DFT results

Os₃Ge₄As₃ (space group I4mm) was studied in r²SCAN, where its net magnetic moment μ equals 0.00 μB/atom.
Within r²SCAN, Lu3IrAg2Al3 (space group P-62m) is found to have a net magnetic moment μ of 0.00 μB/atom.
Within HSE06+D3, FeF3·2H2O (space group C2/m) is found to have a net magnetic moment μ of 0.00 μB/atom.
Hg (space group I4/mcm) was studied in GGA-PBE, where its net magnetic moment μ equals 0.00 μB/atom.
Within r²SCAN, Ba₂TiO₄ (space group Fddd) is found to have a net magnetic moment μ of 0.00 μB/atom.
Within r²SCAN+rVV10, spinel MnSc₂Se₄ is found to have a net magnetic moment μ of 0.00 μB/atom. In experiments on it, the saturation moment per atom is 0.6786 μB (single crystal, in a saturating field, 0.5 K, pulsed-field magnetization to 23 T).
HgCoSe₂ (space group I4̄2d) was studied in r²SCAN, where its net magnetic moment μ equals 0.00 μB/atom.
Within GGA-PBE, LiY₅Sn₃ (space group P6₃/mcm) is found to have a net magnetic moment μ of 0.00 μB/atom.
Within GGA-PBE, TiFe (space group Pm3̄m) is found to have a net magnetic moment μ of 0.00 μB/atom.
KSrTaTcO₆ (space group F4̄3m) was studied in r²SCAN+rVV10, where its net magnetic moment μ equals 0.00 μB/atom.
Within r²SCAN, Cs₂HgNiCl₆ (space group I4/mmm) is found to have a net magnetic moment μ of 0.00 μB/atom.
Within r²SCAN, Zr₆Co₂Cu (space group I4/mcm) (remark: the magnetic order is undecided) is found to have a net magnetic moment μ of 0.00 μB/atom.
ScPt₂Al (space group Pmma) was studied in r²SCAN, where its net magnetic moment μ equals 0.00 μB/atom.
Within r²SCAN+rVV10, CdIn2SnSe4 (space group I-42m) is found to have a net magnetic moment μ of 0.00 μB/atom.
PbPt₂I₆ (space group P1̄) was studied in r²SCAN+rVV10, where its net magnetic moment μ equals 0.00 μB/atom.
BaTiO3 (space group P41) was studied in r²SCAN, where its net magnetic moment μ equals 0.00 μB/atom.